When Ca3GeO (Imma) at ambient pressure is measured, the band gap is 0.8 eV (powder, diffuse reflectance). mBJ gives cubic inverse perovskite Ca3GeO (at a pressure of 8 GPa) a calculated band gap of 0.20 eV.

vdW-DF gives CrIr3 [Pm-3m] a density of states within about 0.2 eV of the Fermi level of 0.782 states/eV per atom, a mean Fermi velocity of 5.405 10⁵ m/s, a spin polarisation near the Fermi level of 39.94 % and a largest spin moment on one atom of 1.932 μB.

MVS gives Rb3MoO3F3 [R3] a calculated smallest direct gap of 4.585 eV.

DFT (PBEsol) gives CsH [P6_3/mmc] (remark: without LO-TO splitting) a highest zone-center phonon frequency of 725 cm⁻¹.

PBEsol+D3 predicts that MgCaTe2 [P4/mmm] has a formation energy of -1.27 eV per atom.

DFT (LDA) gives CaCu2SiS4 [I-42m] a volume of 18.7 Å³ per atom.

SCAN gives TlNaCdSnS4 [I-4] a calculated smallest direct gap of 2.848 eV.

DFT (LDA) gives Te2Se [P6_3mc] a lowest optical phonon at the zone centre (negative if imaginary) of 27.75 cm⁻¹.

DFT (LDA) gives cubic ZrC (under biaxial strain of +1.5% in the (110) plane) a density of states within about 0.2 eV of the Fermi level of 0.153 states/eV per atom, a mean Fermi velocity of 5.438 10⁵ m/s, an energy relative to the unstrained cell of 9.211 meV/atom and a mean in-plane stress, positive in tension of 7.631 GPa.

DFT (PBEsol) gives Mg2Ge4S3Se3 [Cm] a hole mass (harmonic mean over directions) of 0.314 m_e.

vdW-DF2 predicts that Fe4SiGe3 [Im-3m] has a bulk modulus of 147 GPa.

MACE-MPA-0 (machine-learned potential) gives NbPt6Ga [P4/mmm] an elastic constant C44 of 88.44 GPa, a Poisson's ratio (Hill average) of 0.345, a longitudinal speed of sound in a polycrystal of 4.391 km/s, a transverse speed of sound in a polycrystal of 2.138 km/s and an elastic Debye temperature of 285.8 K.

DFT (r2SCAN) predicts that Ca2HfZrSbP3 [Pm] (at a pressure of 1 GPa) has a lowest optical phonon at the zone centre (negative if imaginary) of 82.79 cm⁻¹.

PBEsol+D3(BJ) predicts that Na2BrF [P4/mmm] has a volume of 19.5 Å³ per atom.

DFT (PBEsol) predicts that SrCaMg2 [C2/m] has a volume of 32.7 Å³ per atom.

hybrid DFT (HSE06) gives Ti2TaGe3 [Pmmm] a calculated band gap of 0.00 eV.

r2SCAN+rVV10 gives TiSnPtSe6 [P312] (at a pressure of 3 GPa) a lattice constant a of 6.341 Å, a lattice constant c of 5.755 Å, a density of 6.923 g/cm³, a mean distance to the nearest neighbour of 2.540 Å, a shortest distance from Sn to its first shell of neighbours of 2.669 Å and a longest distance from Sn to its first shell of neighbours of 2.669 Å.

DFT (r2SCAN) predicts that SrCa3Zn2 [P4mm] has an elastic constant C33 of 35.49 GPa, an elastic constant C44 of 15.82 GPa, a Poisson's ratio (Hill average) of 0.231, a longitudinal speed of sound in a polycrystal of 3.926 km/s, a transverse speed of sound in a polycrystal of 2.323 km/s and an elastic Debye temperature of 241.3 K.

vdW-DF3-opt1 gives B2AsP [Cm] a highest zone-centre vibration of the computed cell of 761.8 cm⁻¹ and an energy of mixing from BAs and BP in the P63mc structure of 16.42 meV/atom.

DFT (PBEsol) predicts that Co2Pt2IrAl [P4mm] has a lowest optical phonon at the zone centre (negative if imaginary) of 74.81 cm⁻¹.

rVV10 predicts that Fr4ZnP2 [R-3m] (remark: without LO-TO splitting) has a highest zone-center phonon frequency of 385 cm⁻¹.

PET-OMAD-S (machine-learned potential) predicts that La3YLu2Se3S3 [Cm] has a lowest optical phonon at the zone centre (negative if imaginary) of 41.52 cm⁻¹.

PET-OMat-S+D3(BJ) (machine-learned potential) gives C2F6O3 [P-1] (remark: without LO-TO splitting) a highest zone-center phonon frequency of 1222 cm⁻¹.

DFT (PBEsol) gives Ca2BiNbO6 [C2/m] a bulk modulus of 139 GPa.

PET-OMat-S (machine-learned potential) predicts that Ba4PtPd [C2/m] (remark: without LO-TO splitting) has a highest zone-center phonon frequency of 101 cm⁻¹.

DFT (PBEsol) predicts that Li2Au2TiS4 [I-42m] has an elastic Debye temperature of 208.8 K.

optB88-vdW predicts that HfVSe2Te2 [P-6m2] (on the lattice of HfMoSe2Te2) has a net magnetic moment of 0.18 μB per atom.

PET-OMAD-S (machine-learned potential) gives half-Heusler HfCoBi a volume of 19.1 Å³ per atom.

MS1 predicts that BiSb3Te4I4 [P3m1] has a mean electron effective mass of 0.62 electron masses.

HSEsol+SOC predicts that Ga2AlInAs3Sb [Cm] (under biaxial strain of -1% in the (100) plane) has a calculated smallest direct gap of 0.980 eV, an energy relative to the unstrained cell of 2.394 meV/atom and a mean in-plane stress, positive in tension of -1.567 GPa.

hybrid DFT (HSE06) gives Rb2CaBrClI2 [Immm] (remark: doubtful: the cell and its end members may not have kept one structure) an energy of mixing from Rb2CaCl2I2 and Rb2CaBr2I2 in the I4/mmm structure of 0.431 meV/atom.

PET-OMAD-S (machine-learned potential) predicts that K2ZnTe2 [Ibam] has a volume of 34.7 Å³ per atom.